Relaxed structures from a DFT study of interstitial Ru in GeAsSe (Pnna)

They can include metastable forms and reference structures, such as a clean host or a free molecule. Learned potentials proposed many of the starting structures, and made any amorphous part.

A periodic cell (As32Ge32RuSe32, charge +1, net moment 1 μB), relaxed in r2SCAN+rVV10:
97
Lattice="10.1717 10.1885 0 10.1717 -10.1885 0 10.1717 0 -11.9088" pbc="T T T"
Se 20.807 -1.741 -10.671
Se 15.64 -1.569 -10.688
Se 22.547 1.635 -10.711
Se 25.84 -1.608 -10.627
Se 12.318 1.586 -10.554
Se 17.434 1.63 -10.626
Se 27.61 1.568 -10.606
Se 20.712 8.597 -10.596
As 18.327 -4.233 -10.519
As 25.004 4.232 -10.471
As 13.106 -4.188 -10.422
As 14.903 4.165 -10.373
As 19.959 4.233 -10.383
As 18.208 5.972 -10.381
As 20.02 -6.042 -10.32
As 23.302 -4.282 -10.27
Ge 21.634 0.038 -9.258
Ge 16.546 -0.001 -9.17
Ge 11.441 -0.033 -9.068
Ge 26.713 -0.016 -9.111
Ge 19.314 -2.571 -8.988
Ge 14.238 -2.529 -9.01
Ge 18.855 2.57 -8.96
Ge 23.926 2.577 -8.999
Ge 18.84 -7.734 -8.907
Ge 16.544 -5.081 -8.929
Ge 24.419 -2.487 -8.95
Ge 13.781 2.522 -8.927
Ge 19.303 7.629 -8.935
Ge 16.554 5.095 -8.761
Ge 21.627 5.126 -8.788
Ge 21.624 -5.138 -8.667
As 18.228 -0.874 -7.58
As 23.259 -0.819 -7.578
As 19.984 0.859 -7.616
As 25.016 0.91 -7.563
As 8.014 -0.913 -7.491
As 13.164 -0.899 -7.513
As 14.904 0.856 -7.53
Se 15.72 -3.477 -7.4
As 9.766 0.821 -7.446
Se 17.466 -6.577 -7.344
Se 10.558 -3.491 -7.27
Se 20.672 -3.512 -7.266
Se 17.47 3.514 -7.266
Se 22.535 3.526 -7.317
Se 15.588 6.673 -7.277
Se 12.416 3.493 -7.215
Se 18.141 -3.428 -4.657
Se 9.81 3.598 -4.701
Se 14.912 3.585 -4.671
Se 13.045 6.744 -4.659
Se 14.815 -6.595 -4.636
Se 7.958 -3.513 -4.634
As 7.182 0.942 -4.57
As 5.424 -0.823 -4.517
As 10.64 -0.816 -4.395
As 15.652 -0.786 -4.394
As 20.712 -0.786 -4.375
As 17.411 0.95 -4.4
As 12.34 0.955 -4.416
As 22.419 0.996 -4.364
Se 9.966 -6.264 -4.273
Se 12.714 -3.55 -4.297
Ge 8.897 5.169 -3.186
Ge 13.968 5.152 -3.177
Ge 6.5 -2.494 -3.102
Ge 6.156 2.612 -3.082
Ge 13.963 -5.071 -3.028
Ge 16.74 -2.472 -2.985
Ge 8.888 0.134 -2.984
Ge 11.207 2.632 -3.026
Ge 16.35 2.681 -2.998
Ge 11.65 7.711 -2.986
Ge 3.804 0.044 -2.865
Ge 11.223 -7.59 -2.794
Ge 8.969 -4.666 -2.778
Ge 13.998 0.118 -2.788
Ge 19.048 0.076 -2.766
Ge 11.425 -2.361 -2.611
As 7.229 4.262 -1.595
As 12.292 4.287 -1.577
As 10.549 6.039 -1.569
As 15.596 6.091 -1.569
As 7.175 -5.834 -1.49
As 15.682 -4.147 -1.538
Se 7.963 -1.468 -1.435
Se 4.95 1.464 -1.367
Se 9.728 1.686 -1.407
As 12.826 -6.462 -1.314
Se 2.9 -1.514 -1.341
Se 18.139 -1.532 -1.305
Se 14.932 1.73 -1.337
Se 9.758 -8.565 -1.205
Se 13.118 -1.391 -1.22
Ru 9.827 -3.215 -1.055
As 11.31 -4.798 -0.381

A periodic cell (As16Ge16RuSe16, charge +1, net moment 1 μB), relaxed in r2SCAN+rVV10 with forces of up to 0.16 eV/Å left:
49
Lattice="10.1717 0 0 0 10.1885 0 0 0 11.9088" pbc="T T T"
Se 5.112 9.028 1.162
Se 7.294 1.454 1.266
As 4.871 4.106 1.256
Se 0.4 8.552 1.28
Se 2.151 1.627 1.446
Ru 4.73 1.562 1.377
As 3.004 5.774 1.387
As 8.174 5.843 1.46
As 9.859 4.062 1.58
Ge 3.942 7.605 2.782
Ge 1.263 10.101 2.842
Ge 9.18 7.541 2.921
Ge 6.321 10.132 2.887
Ge 8.623 2.501 3.025
Ge 6.388 5.022 2.966
Ge 1.36 5.057 3.109
Ge 3.668 2.417 3.293
Se 5.538 6.763 4.34
As 9.736 0.792 4.404
As 2.834 9.076 4.425
As 8.032 9.17 4.391
Se 7.19 3.504 4.611
Se 0.406 6.612 4.615
As 4.622 0.609 4.664
Se 2.414 3.712 4.762
Se 2.97 6.684 7.248
Se 7.896 6.679 7.236
Se 9.751 3.491 7.254
Se 4.771 3.506 7.362
As 2.155 0.923 7.486
As 0.397 9.354 7.473
As 7.234 0.945 7.599
As 5.491 9.379 7.561
Ge 8.853 5.115 8.72
Ge 3.814 5.12 8.803
Ge 1.496 7.654 8.849
Ge 1.021 2.58 8.918
Ge 6.562 7.665 8.951
Ge 3.77 0.034 9.131
Ge 8.921 -0.001 9.134
Ge 6.157 2.594 9.071
As 2.062 4.289 10.347
As 0.348 6.037 10.282
As 7.23 4.32 10.435
As 5.458 6.026 10.408
Se 9.831 1.602 10.61
Se 2.846 8.611 10.571
Se 8.022 8.583 10.601
Se 4.505 1.761 10.656

A periodic cell (As16Ge16RuSe16, charge +1, net moment 1 μB), relaxed in r2SCAN+rVV10 with forces of up to 0.13 eV/Å left:
49
Lattice="10.1717 0 0 0 10.1885 0 0 0 11.9088" pbc="T T T"
Se 7.351 1.417 1.188
Se 5.133 8.998 1.167
Ru 4.774 1.431 1.308
Se 0.498 8.485 1.296
Se 2.204 1.578 1.373
As 2.967 5.828 1.446
As 4.774 4.113 1.501
As 9.848 4.111 1.541
As 8.142 5.87 1.452
Ge 1.294 10.111 2.828
Ge 8.648 2.494 2.946
Ge 9.191 7.548 2.912
Ge 3.958 7.632 2.854
Ge 6.353 10.152 2.857
Ge 6.43 5.055 3.038
Ge 3.678 2.507 3.195
Ge 1.309 5.05 3.151
As 9.759 0.823 4.37
Se 5.551 6.769 4.414
As 2.879 9.167 4.448
As 8.069 9.198 4.363
As 4.674 0.715 4.608
Se 7.244 3.468 4.592
Se 0.343 6.595 4.649
Se 2.261 3.576 4.737
Se 2.935 6.671 7.235
Se 4.755 3.496 7.34
Se 9.735 3.491 7.275
Se 7.88 6.681 7.256
As 2.127 0.915 7.506
As 0.369 9.347 7.471
As 5.484 9.371 7.54
As 7.236 0.929 7.596
Ge 8.838 5.118 8.738
Ge 3.8 5.114 8.781
Ge 1.489 7.662 8.849
Ge 1.01 2.582 8.937
Ge 6.155 2.593 9.046
Ge 6.544 7.675 8.965
Ge 3.779 0.04 9.119
Ge 8.916 0.001 9.147
As 2.066 4.293 10.349
As 0.348 6.04 10.284
As 7.205 4.311 10.433
As 5.435 6.018 10.398
Se 9.834 1.594 10.631
Se 2.871 8.602 10.555
Se 8.006 8.587 10.617
Se 4.521 1.754 10.654

A periodic cell (As16Ge16RuSe16, charge +3, net moment 1 μB), relaxed in HSE06:
49
Lattice="10.1717 0 0 0 10.1885 0 0 0 11.9088" pbc="T T T"
Se 7.178 1.627 1.133
Se 5.558 8.566 1.128
Se 0.479 8.542 1.227
Se 1.989 1.838 1.3
As 4.517 4.128 1.34
As 8.095 5.993 1.342
As 9.859 4.299 1.647
As 2.842 5.879 1.652
Ge 6.34 0.024 2.64
Ge 1.273 0.005 2.688
Ge 8.617 2.464 2.798
Ge 6.342 5.061 2.833
Ge 9.147 7.656 2.849
Ge 4.056 7.775 2.754
Ge 3.535 2.575 2.962
Ge 1.243 5.111 3.363
As 7.997 9.319 4.236
As 4.699 0.883 4.288
As 9.741 0.874 4.268
Se 5.258 6.514 4.347
As 2.952 9.331 4.271
Se 7.247 3.547 4.399
Se 2.23 3.501 4.718
Se 0.281 6.776 4.653
Se 8.053 6.482 7.217
As 5.529 9.281 7.345
As 7.255 0.874 7.394
Se 4.665 3.508 7.361
As 0.508 9.274 7.482
As 2.138 0.918 7.588
Se 0.281 3.828 7.847
Se 2.392 5.969 7.795
Ge 6.542 7.508 8.701
Ge 6.178 2.518 8.849
Ge 8.942 0.001 8.945
Ge 8.896 5.206 9.003
Ge 3.866 10.096 8.964
Ge 1.364 7.687 9.135
Ge 3.773 4.616 9.29
Ge 1.423 2.342 9.5
As 5.532 5.976 10.338
As 7.192 4.154 10.395
Se 7.956 8.545 10.36
Se 4.761 1.489 10.537
Se 3.088 8.489 10.516
Se 9.678 1.496 10.603
As 9.908 6.716 10.711
Ru 2.983 3.212 11.107
As 1.491 4.886 11.614

A periodic cell (As16Ge16RuSe16, charge +2), relaxed in HSE06 with forces of up to 0.19 eV/Å left:
49
Lattice="10.1717 0 0 0 10.1885 0 0 0 11.9088" pbc="T T T"
Se 7.179 1.61 1.15
Se 5.548 8.567 1.154
Se 2.027 1.796 1.28
As 4.51 4.155 1.331
Se 0.46 8.529 1.253
As 8.098 5.995 1.354
As 9.856 4.296 1.622
As 2.821 5.904 1.621
Ge 1.262 0.008 2.692
Ge 6.342 0.016 2.667
Ge 8.623 2.472 2.797
Ge 6.335 5.066 2.832
Ge 4.042 7.764 2.769
Ge 3.54 2.577 2.941
Ge 9.141 7.646 2.882
Ge 1.241 5.108 3.337
As 4.693 0.894 4.294
As 9.743 0.886 4.279
As 2.946 9.34 4.274
As 8.004 9.323 4.263
Se 7.245 3.55 4.395
Se 5.258 6.511 4.361
Se 2.239 3.505 4.698
Se 0.278 6.744 4.668
Se 8.025 6.454 7.233
Se 4.71 3.541 7.343
As 5.547 9.301 7.386
As 7.296 0.899 7.45
As 0.497 9.266 7.522
As 2.131 0.904 7.582
Se 2.607 6.185 7.699
Se 0.015 3.555 7.789
Ge 6.537 7.502 8.726
Ge 6.204 2.57 8.856
Ge 8.913 5.133 8.97
Ge 3.852 10.105 8.975
Ge 8.955 10.177 9.015
Ge 1.446 7.668 9.112
Ge 3.741 4.697 9.204
Ge 1.343 2.362 9.439
As 7.185 4.199 10.422
As 5.504 5.979 10.356
Se 7.945 8.517 10.382
Se 4.737 1.551 10.495
Se 3.025 8.6 10.595
Se 9.818 1.321 10.738
As 9.975 6.656 10.668
Ru 2.947 3.256 11.021
As 1.489 4.888 11.542

A periodic cell (As16Ge16RuSe16, charge +1, net moment 1 μB), relaxed in HSE06 with forces of up to 0.12 eV/Å left:
49
Lattice="10.1717 0 0 0 10.1885 0 0 0 11.9088" pbc="T T T"
Se 5.495 8.562 1.227
Se 7.179 1.583 1.259
Se 2.074 1.694 1.264
Se 0.417 8.546 1.279
As 4.529 4.172 1.36
As 8.063 5.944 1.414
As 9.758 4.175 1.585
As 2.831 5.924 1.59
Ge 1.219 0.014 2.74
Ge 6.32 10.171 2.742
Ge 4.009 7.735 2.847
Ge 3.541 2.546 2.916
Ge 8.567 2.483 2.943
Ge 6.303 5.069 2.924
Ge 9.119 7.615 2.898
Ge 1.192 5.058 3.224
As 4.652 0.883 4.335
As 2.902 9.332 4.321
As 7.984 9.264 4.32
As 9.704 0.841 4.361
Se 7.134 3.536 4.512
Se 5.263 6.542 4.455
Se 2.211 3.501 4.634
Se 0.288 6.678 4.632
Se 4.777 3.566 7.255
Se 8.114 6.577 7.323
As 7.329 0.899 7.425
As 5.579 9.309 7.352
As 2.106 0.874 7.534
As 0.457 9.244 7.539
Se 2.663 6.241 7.576
Se 0.01 3.578 7.694
Ge 6.227 2.583 8.806
Ge 6.571 7.589 8.804
Ge 3.864 10.115 8.914
Ge 8.969 5.126 8.974
Ge 8.936 0 9.062
Ge 3.776 4.746 9.078
Ge 1.504 7.641 9.067
Ge 1.362 2.408 9.338
As 5.515 5.979 10.33
Se 4.758 1.555 10.435
As 7.201 4.202 10.395
Se 3.083 8.593 10.54
Se 7.818 8.689 10.491
As 10.144 6.553 10.649
Se 9.844 1.413 10.699
Ru 2.998 3.317 10.846
As 1.519 4.883 11.528

A periodic cell (As16Ge16RuSe16), relaxed in HSE06:
49
Lattice="10.1717 0 0 0 10.1885 0 0 0 11.9088" pbc="T T T"
Se 0.47 8.61 1.203
Se 7.205 1.693 1.263
Se 2.161 1.824 1.25
As 8.07 6.052 1.442
Se 5.559 8.597 1.415
As 4.686 4.356 1.552
As 9.861 4.364 1.566
As 3.026 6.154 1.617
Ge 1.377 0.03 2.66
Ge 6.391 0.106 2.799
Ge 8.717 2.563 2.846
Ge 9.178 7.737 2.859
Ge 3.611 2.676 2.956
Ge 6.442 5.192 3.122
Ge 4.2 7.691 3.145
Ge 1.351 5.239 3.174
As 9.88 0.948 4.259
As 8.127 9.41 4.316
As 4.715 1.006 4.372
As 2.99 9.442 4.366
Se 7.439 3.597 4.55
Se 2.186 3.592 4.617
Se 0.344 6.796 4.596
Se 5.663 6.715 4.753
Se 4.735 3.457 7.233
Se 7.96 6.51 7.239
As 5.464 9.254 7.327
As 7.251 0.801 7.412
As 1.967 0.75 7.505
Se 2.627 6.146 7.533
Se 10.011 3.474 7.595
As 0.354 9.091 7.556
Ge 6.165 2.485 8.805
Ge 6.415 7.484 8.755
Ge 8.854 5.065 8.881
Ge 3.76 10.067 8.905
Ge 3.633 4.574 9.048
Ge 1.449 7.492 9.057
Ge 8.81 10.03 9.061
Ge 1.164 2.306 9.253
As 5.388 5.853 10.289
Se 4.669 1.496 10.429
As 7.131 4.134 10.355
Se 3.032 8.489 10.506
Se 7.606 8.596 10.475
As 10.063 6.373 10.564
Se 9.694 1.309 10.653
Ru 2.757 3.131 10.752
As 1.438 4.794 11.548

A periodic cell (As16Ge16RuSe16, charge -1, net moment 1 μB), relaxed in HSE06:
49
Lattice="10.1717 0 0 0 10.1885 0 0 0 11.9088" pbc="T T T"
Se 2.17 1.717 1.271
Se 0.412 8.61 1.268
Se 7.235 1.627 1.366
Se 5.471 8.572 1.421
As 4.639 4.323 1.536
As 8.057 5.946 1.509
As 9.777 4.186 1.554
As 2.947 6.097 1.577
Ge 1.296 0.032 2.75
Ge 6.353 0.029 2.834
Ge 9.14 7.661 2.902
Ge 3.593 2.623 2.951
Ge 8.642 2.557 3.043
Ge 1.27 5.135 3.109
Ge 4.105 7.644 3.146
Ge 6.369 5.147 3.155
As 9.789 0.857 4.392
As 4.685 0.966 4.396
As 8.053 9.301 4.37
As 2.95 9.412 4.402
Se 2.18 3.565 4.606
Se 0.344 6.704 4.589
Se 7.192 3.524 4.659
Se 5.609 6.713 4.758
Se 4.784 3.513 7.194
Se 8.01 6.547 7.239
As 5.513 9.285 7.312
As 7.282 0.853 7.388
As 2.032 0.819 7.465
Se 2.675 6.235 7.466
As 0.403 9.177 7.482
Se 10.04 3.515 7.576
Ge 6.192 2.532 8.786
Ge 6.488 7.546 8.758
Ge 8.911 5.106 8.888
Ge 3.8 10.101 8.876
Ge 3.701 4.68 8.982
Ge 1.466 7.558 8.991
Ge 8.871 10.098 9.02
Ge 1.248 2.376 9.222
As 7.161 4.179 10.342
As 5.441 5.918 10.266
Se 4.718 1.511 10.405
As 10.154 6.421 10.544
Se 3.05 8.527 10.464
Se 7.676 8.678 10.461
Se 9.77 1.358 10.619
Ru 2.881 3.235 10.649
As 1.504 4.832 11.476

A periodic cell (As16Ge16RuSe16, charge -2), relaxed in HSE06:
49
Lattice="10.1717 0 0 0 10.1885 0 0 0 11.9088" pbc="T T T"
Se 7.364 1.485 1.271
Se 2.269 1.398 1.361
Se 5.473 8.589 1.441
As 4.42 4.473 1.536
As 8.084 5.878 1.55
As 9.873 4.212 1.629
Ru 2.706 6.287 1.641
Se 0.85 8.071 1.625
Ge 6.434 10.184 2.827
Ge 8.735 2.499 2.906
Ge 1.475 10.038 2.94
Ge 3.602 2.608 2.957
Ge 6.281 5.046 3.055
Ge 9.168 7.427 3.114
Ge 4.012 7.569 3.063
Ge 1.393 5.156 3.288
As 9.848 0.822 4.335
As 4.805 0.98 4.402
As 8.113 9.258 4.359
Se 7.219 3.403 4.503
As 3.16 9.348 4.548
Se 2.076 3.301 4.641
Se 5.573 6.641 4.654
Se 0.052 6.337 4.89
Se 9.87 3.412 7.231
As 0.286 9.36 7.346
As 2.056 0.905 7.43
Se 4.601 3.548 7.391
Se 7.847 6.578 7.38
As 7.048 0.749 7.541
Se 3.022 6.829 7.517
As 5.365 9.123 7.691
Ge 8.904 4.933 8.71
Ge 6.036 2.47 8.948
Ge 1.274 7.722 8.852
Ge 8.859 0.019 9.041
Ge 1.219 2.662 9.008
Ge 3.853 5.161 8.99
Ge 3.627 0.036 9.093
Ge 6.592 7.556 9.141
As 0.213 6.093 10.309
As 7.399 3.919 10.354
Se 9.796 1.591 10.508
As 5.681 5.755 10.534
Se 4.58 1.584 10.603
Se 8.061 8.644 10.628
Se 2.146 9.108 10.638
As 2.18 4.741 10.725
As 3.536 7.023 11.441

A periodic cell (As16Ge16RuSe16, charge -3, net moment 1 μB), relaxed in HSE06 with forces of up to 0.12 eV/Å left:
49
Lattice="10.1717 0 0 0 10.1885 0 0 0 11.9088" pbc="T T T"
Se 2.247 1.802 0.993
As 9.791 4.116 1.441
Se 7.388 1.509 1.457
As 4.64 4.378 1.456
As 8.099 5.92 1.504
As 2.903 6.122 1.493
Se 0.419 8.632 1.456
Se 5.417 8.557 1.457
Ge 3.606 2.583 2.752
Ge 1.259 0.144 2.932
Ge 6.366 10.16 2.882
Ge 1.259 5.071 3.013
Ge 9.134 7.59 2.984
Ge 6.382 5.097 3.105
Ge 8.759 2.495 3.21
Ge 4.044 7.609 3.194
As 4.684 1.019 4.344
Se 2.219 3.486 4.47
As 7.948 9.137 4.471
As 3 9.41 4.49
Se 7.049 3.438 4.636
Se 0.323 6.522 4.617
As 9.665 0.666 4.66
Se 5.631 6.655 4.73
Se 4.804 3.56 7.208
Se 8.002 6.531 7.209
As 5.516 9.341 7.277
As 2.049 0.89 7.448
As 7.275 0.92 7.366
As 0.44 9.232 7.377
Se 2.703 6.254 7.464
Se 10.051 3.557 7.635
Ge 6.471 7.565 8.701
Ge 6.2 2.579 8.806
Ge 8.935 5.182 8.931
Ge 8.89 10.115 8.936
Ge 3.814 10.159 8.858
Ge 3.671 4.669 9.008
Ge 1.471 7.613 8.951
Ge 1.28 2.391 9.271
As 5.429 5.966 10.247
Se 4.683 1.591 10.404
As 7.162 4.242 10.358
Se 3.073 8.571 10.436
Se 7.68 8.703 10.383
Se 9.782 1.302 10.595
As 0.017 6.523 10.562
Ru 2.853 3.28 10.72
As 1.389 4.879 11.536

A periodic cell (As16Ge16RuSe16, charge -4), relaxed in HSE06 with forces of up to 0.17 eV/Å left:
49
Lattice="10.1717 0 0 0 10.1885 0 0 0 11.9088" pbc="T T T"
Se 1.779 1.975 0.899
Se 0.484 8.461 1.175
Se 5.409 8.761 1.204
Se 7.232 1.646 1.398
As 9.749 4.293 1.388
As 4.8 4.136 1.511
As 3.123 5.926 1.498
As 8.015 5.995 1.563
Ge 1.634 0.005 2.389
Ge 3.576 2.224 2.554
Ge 6.378 0.035 2.927
Ge 8.903 2.487 2.88
Ge 1.37 4.99 2.942
Ge 9.258 7.626 2.895
Ge 4.099 7.645 2.98
Ru 3.97 10.029 3.085
Ge 6.426 4.991 3.159
As 0.067 0.721 4.202
Se 2.268 3.317 4.335
As 8.315 9.352 4.309
Se 0.431 6.496 4.503
Se 7.536 3.497 4.6
Se 5.506 6.618 4.597
As 2.51 9.204 5.026
As 3.987 0.863 5.332
As 5.341 9.603 6.98
Se 4.653 3.547 7.34
Se 2.987 6.674 7.308
As 7.258 0.942 7.417
Se 9.887 3.592 7.404
Se 7.841 6.722 7.37
As 0.361 9.348 7.534
As 1.949 1.043 7.619
Ge 8.842 5.181 8.8
Ge 3.828 0.048 8.862
Ge 6.166 2.562 8.877
Ge 3.781 5.094 8.916
Ge 1.527 7.667 8.902
Ge 6.303 7.76 9.003
Ge 8.772 10.119 9.1
Ge 0.91 2.575 9.197
As 7.232 4.187 10.371
As 0.355 6.08 10.373
Se 3.044 8.639 10.443
Se 4.759 1.523 10.469
As 2.043 4.299 10.529
As 5.511 5.885 10.474
Se 9.488 1.58 10.639
Se 8.036 8.493 10.606

A periodic cell (As16Ge16RuSe16, net moment 2 μB), relaxed in HSE06:
49
Lattice="10.1717 0 0 0 10.1885 0 0 0 11.9088" pbc="T T T"
Se 7.225 1.591 1.317
Se 2.115 1.69 1.277
Se 0.396 8.575 1.286
Se 5.466 8.563 1.329
As 4.565 4.26 1.452
As 8.066 5.929 1.481
As 9.773 4.175 1.609
As 2.879 6.032 1.579
Ge 1.255 0.011 2.756
Ge 6.332 10.187 2.789
Ge 3.563 2.582 2.933
Ge 9.125 7.628 2.921
Ge 8.61 2.508 3.008
Ge 6.326 5.1 3.042
Ge 4.052 7.671 3.013
Ge 1.25 5.106 3.181
As 9.742 0.832 4.388
As 4.666 0.921 4.364
As 8.003 9.271 4.356
As 2.926 9.363 4.372
Se 2.204 3.529 4.628
Se 7.152 3.514 4.584
Se 5.475 6.648 4.615
Se 0.325 6.697 4.626
Se 4.784 3.552 7.234
Se 8.044 6.567 7.26
As 5.544 9.299 7.325
As 7.306 0.88 7.401
As 2.083 0.856 7.498
Se 2.686 6.247 7.533
As 0.44 9.224 7.495
Se 10.126 3.555 7.635
Ge 6.219 2.563 8.794
Ge 6.531 7.576 8.776
Ge 8.925 5.121 8.905
Ge 3.834 10.099 8.896
Ge 3.76 4.729 9.049
Ge 1.488 7.617 9.021
Ge 8.912 10.151 9.03
Ge 1.306 2.382 9.286
As 5.499 5.96 10.31
Se 4.74 1.535 10.408
As 7.193 4.191 10.368
Se 3.061 8.565 10.513
Se 7.752 8.697 10.464
As 10.119 6.505 10.562
Se 9.812 1.379 10.66
Ru 2.952 3.265 10.757
As 1.438 4.835 11.351

A periodic cell (As16Ge16RuSe16), relaxed in HSE06:
49
Lattice="10.1717 0 0 0 10.1885 0 0 0 11.9088" pbc="T T T"
Se 7.182 1.673 1.244
Se 2.239 1.766 1.223
Se 0.479 8.592 1.18
As 8.055 6.05 1.424
Se 5.554 8.563 1.437
As 9.861 4.37 1.549
As 4.691 4.357 1.579
As 3.028 6.149 1.641
Ge 1.394 0.005 2.64
Ge 6.385 0.093 2.802
Ge 8.722 2.545 2.801
Ge 9.181 7.731 2.837
Ge 3.617 2.659 2.966
Ge 6.457 5.185 3.134
Ge 1.343 5.223 3.178
Ge 4.207 7.66 3.185
As 9.898 0.952 4.23
As 8.148 9.411 4.298
As 4.722 0.994 4.392
As 2.991 9.431 4.373
Se 7.482 3.583 4.533
Se 2.151 3.547 4.608
Se 0.329 6.788 4.59
Se 5.687 6.695 4.783
Se 4.74 3.488 7.217
Se 7.962 6.532 7.258
As 5.457 9.257 7.326
As 7.253 0.796 7.403
As 1.94 0.748 7.51
Se 2.631 6.175 7.546
Se 10.005 3.496 7.594
As 0.329 9.088 7.561
Ge 6.17 2.499 8.775
Ge 6.403 7.498 8.772
Ge 8.85 5.08 8.893
Ge 3.752 10.079 8.899
Ge 3.635 4.581 9.048
Ge 1.45 7.517 9.074
Ge 8.799 10.046 9.079
Ge 1.155 2.322 9.25
As 5.388 5.852 10.3
Se 4.662 1.525 10.403
As 7.128 4.128 10.355
Se 3.03 8.521 10.522
Se 7.585 8.621 10.492
As 10.06 6.391 10.573
Se 9.684 1.336 10.662
Ru 2.752 3.141 10.749
As 1.423 4.807 11.546

A periodic cell (As16Ge16RuSe16), relaxed in DD-RSH-CAM with forces of up to 0.14 eV/Å left:
49
Lattice="10.1717 0 0 0 10.1885 0 0 0 11.9088" pbc="T T T"
Se 0.471 8.612 1.201
Se 7.202 1.692 1.257
Se 2.161 1.817 1.253
As 8.07 6.056 1.431
Se 5.563 8.592 1.415
As 4.686 4.354 1.546
As 9.866 4.37 1.569
As 3.024 6.154 1.603
Ge 1.38 0.026 2.664
Ge 6.391 0.105 2.798
Ge 8.717 2.556 2.839
Ge 9.179 7.739 2.857
Ge 3.609 2.675 2.958
Ge 6.443 5.194 3.119
Ge 4.203 7.685 3.145
Ge 1.358 5.245 3.178
As 9.882 0.949 4.265
As 8.126 9.409 4.323
As 4.716 1.006 4.381
As 2.994 9.437 4.375
Se 7.452 3.602 4.545
Se 2.188 3.594 4.622
Se 0.343 6.8 4.599
Se 5.671 6.715 4.756
Se 4.73 3.464 7.234
Se 7.961 6.508 7.237
As 5.464 9.255 7.318
As 7.251 0.805 7.405
As 1.965 0.751 7.497
Se 2.629 6.145 7.531
Se 10.015 3.474 7.598
As 0.353 9.088 7.552
Ge 6.161 2.487 8.805
Ge 6.415 7.484 8.753
Ge 8.855 5.066 8.882
Ge 3.759 10.067 8.903
Ge 3.625 4.573 9.056
Ge 1.454 7.491 9.056
Ge 8.808 10.031 9.059
Ge 1.165 2.303 9.256
As 5.389 5.855 10.294
Se 4.66 1.502 10.422
As 7.132 4.132 10.362
Se 3.036 8.489 10.506
Se 7.605 8.597 10.475
As 10.062 6.38 10.571
Se 9.694 1.306 10.656
Ru 2.748 3.129 10.753
As 1.415 4.782 11.553

A periodic cell (As16Ge16RuSe16, charge -3, net moment 1 μB), relaxed in DD-RSH-CAM with forces of up to 0.10 eV/Å left:
49
Lattice="10.1717 0 0 0 10.1885 0 0 0 11.9088" pbc="T T T"
Se 2.24 1.802 0.994
As 9.794 4.11 1.436
Se 7.386 1.511 1.455
As 4.639 4.379 1.451
As 8.101 5.918 1.497
As 2.897 6.121 1.481
Se 0.419 8.637 1.454
Se 5.42 8.553 1.456
Ge 3.603 2.583 2.752
Ge 1.262 0.144 2.935
Ge 6.365 10.16 2.881
Ge 1.259 5.068 3.013
Ge 9.138 7.59 2.984
Ge 6.382 5.099 3.104
Ge 8.756 2.496 3.211
Ge 4.045 7.603 3.192
As 4.683 1.02 4.347
Se 2.218 3.486 4.474
As 7.946 9.135 4.475
As 3.002 9.405 4.496
Se 7.046 3.439 4.637
Se 0.325 6.521 4.618
As 9.664 0.666 4.664
Se 5.633 6.655 4.734
Se 4.801 3.561 7.208
Se 8 6.528 7.206
As 5.516 9.341 7.268
As 2.048 0.894 7.446
As 7.276 0.922 7.364
As 0.442 9.232 7.369
Se 2.703 6.253 7.464
Se 10.053 3.561 7.641
Ge 6.471 7.564 8.698
Ge 6.199 2.582 8.807
Ge 8.935 5.186 8.935
Ge 8.893 10.114 8.936
Ge 3.816 10.16 8.857
Ge 3.67 4.669 9.008
Ge 1.474 7.617 8.952
Ge 1.279 2.391 9.274
As 5.429 5.969 10.255
Se 4.684 1.589 10.402
As 7.162 4.242 10.367
Se 3.08 8.571 10.438
Se 7.68 8.703 10.382
Se 9.783 1.301 10.599
As 0.018 6.53 10.568
Ru 2.854 3.276 10.717
As 1.386 4.877 11.53
